Q: What does DFT (PBEsol) give for InGaAsSb [Pmm2] (under -2.4% of biaxial strain in the (100) plane ({100} on the underlying tetragonal axes))?
A: The lattice constant a is 4.223 Å, the lattice constant b is 4.367 Å and the lattice constant c is 5.977 Å.

Q: What does r²SCAN+D3(BJ) give for BiSb₃Se₄Te₂ [Pm]?
A: The mean electron mass is 0.13 electron masses.

Task: estimate the DFT (PBE) result for Co₂NiSi₆ (10-10) [P-3m1] (d_slab = 9.8 Å).
Answer: density of states within about 0.2 eV of the Fermi level 0.440 states/eV per atom

Experimentally, Sb4S3Se3 (alloy, Pnma) has a band gap of 1.33 eV (nanostructure, optical absorption).
Q: What does r²SCAN+D3(BJ) give for a sheet of Sb4S3Se3 [P2/m] (3 layers)?
A: The calculated band gap is 0.5 eV.

Task: estimate the PBEsol+D3 result for ordered LaB₂O₄Br₀.₅Cl₀.₅ [P1].
Answer: hole mass (harmonic mean over directions) 1.971 m_e and energy of mixing from LaB2O4Cl and LaB2O4Br in the P-1 structure 1.147 meV/atom

Q: What does SevenNet-l3i5 (machine-learned potential) give for MnNiAl2 [P4/mmm]?
A: The volume is 13 Å³ per atom.

Task: estimate the DFT (PBE) result for Zr2Pt2Si3Ge [Pm].
Answer: density of states within about 0.4 eV of the Fermi level 0.344 states/eV per atom and energy of mixing from ZrPtSi2 and ZrPtGe2 in the Pmn21 structure 18.99 meV/atom

Task: estimate the DFT (PBEsol) result for neutral interstitial H in ordered Sc₀.₂₅Ga₀.₂₅Al₀.₅N [Pm] (32-atom supercell, +3% in-plane biaxial strain, (010)-oriented (hexagonal parent {11-20})).
Answer: net spin moment of the cell 0.926 μB and largest spin moment on one atom 0.193 μB